Computed values

Calculations on InGa2N3 in Cm (+2% biaxial strain in the (100) plane) with PBE yield a harmonic mean of the directional hole effective masses of 0.171 mₑ, a strain energy per atom of 8.540 meV/atom and a mean in-plane stress σ<sub>∥</sub> (positive = tensile) of 5.217 GPa. With HSE06@PBE, we obtain for tetragonal Bi1 La1 O1 S2 in P4/nmm, tetragonal (ε = +1.5% along [110], all other strain components zero) a calculated smallest valence-to-conduction band gap at the same k-point of 1.288 eV. In experiments on unstrained Bi1 La1 O1 S2 (layered BiS2-type, P4/nmm), the band gap is 1.1 eV (ceramic, 300 K, ultraviolet photoemission). With EAM (force field), we obtain for orthorhombic Co1 Fe1 Ni1 Pd1 in Pmm2, orthorhombic a lowest Γ-point phonon frequency excluding acoustic modes (imaginary reported as negative) of 87.51 cm^-1. Calculations on trigonal O6 P1 Pb1 Sb1 in P312, trigonal (lattice fixed to that of SbPbAsO<sub>6</sub>) with PBE yield a ⟨d<sub>NN</sub>⟩ of 1.905 Å and a mean distance between the phosphorus site and the 6 closest atoms of 1.779 Å. With PBEsol, we obtain for trigonal Al1 Ga1 N2 in P3m1, trigonal a CBM effective mass of 0.23 mₑ. With PBEsol, we obtain for trigonal Al1 As1 In2 P2 in P3m1, trigonal a bulk modulus K of 68 GPa. With LDA, we obtain for orthorhombic Cs2 Mn1 Te2 in Ibam, orthorhombic (-4.5% uniaxial deformation along [010]) a total magnetic moment per atom of 1.0 Bohr magnetons per atom. With r2SCAN, we obtain for tetragonal N11 Si6 Y3 in P4bm, tetragonal (external pressure of 12 GPa) a lattice constant a of 9.669 Å, a length of lattice vector c of 4.721 Å, a ρ<sub>calc</sub> of 4.434 g/cm3, a ⟨d<sub>NN</sub>⟩ of 1.790 Å, a minimum first-shell distance around Y of 2.334 Å and a longest Y–neighbour distance in the first coordination sphere of 2.474 Å. Calculations on open-framework silicon (Si24) in Cmcm, orthorhombic with PBE yield a longest Si–neighbour distance in the first coordination sphere of 2.388 Å. Calculations on a freestanding sheet of I2 Li4 O1 (+1.5% in-plane biaxial strain) with HSE06 yield an electron affinity (EA) of 1.3 eV. With PBEsol, we obtain for Fe4PtNi5 in P2/m (-4.5% biaxial strain in the (100) plane) a lattice constant a of 6.299 Å, a b of 2.424 Å, a length of lattice vector c of 7.205 Å, a ρ<sub>calc</sub> of 11.04 g/cm3, a ⟨d<sub>NN</sub>⟩ of 2.394 Å and a minimum first-shell distance around Ni of 2.363 Å. Calculations on orthorhombic titanium orthosilicate in Cmmm, orthorhombic (under biaxial strain of -2.25% in the (010) plane) with rigid-ion Morse (force field) yield a strain energy per atom of 20.75 meV/atom and a mean in-plane stress σ<sub>∥</sub> (positive = tensile) of -16.43 GPa. With PBEsol, we obtain for monoclinic Co8 Fe3 Pd1 in P2/m, monoclinic an average DOS within approximately ±0.4 eV of the Fermi level of 1.105 states/eV per atom, a spin polarization around the Fermi energy of -44.60 % and a highest spin moment of any atom of 2.614 μB. Calculations on Sn5Ge2Si3 in R3m (+3% uniaxial strain along [0001], other dimensions held) with GFN1-xTB (tight binding) yield a strain energy per atom of 7.719 meV/atom and a uniaxial tensile stress (negative in compression) of 2.979 GPa. Calculations on a sheet of SnAs2Se2Te2 (on the lattice of SnSb2Se2Te2) with rVV10 (remark: doubtful) yield an average DOS within approximately ±0.2 eV of the Fermi level of 0.105 states/eV per atom. With r2SCAN+rVV10, we obtain for SnGeO3 in C2/m a harmonic mean of the directional hole effective masses of 0.404 mₑ.